First-principles data

dinickel orthosilicate [Fd-3m, no. 227] by r²SCAN+U -> cell volume per atom 9.3 Å³/atom [measured: volume = 9.30 Å³/atom (293 K, diffraction)]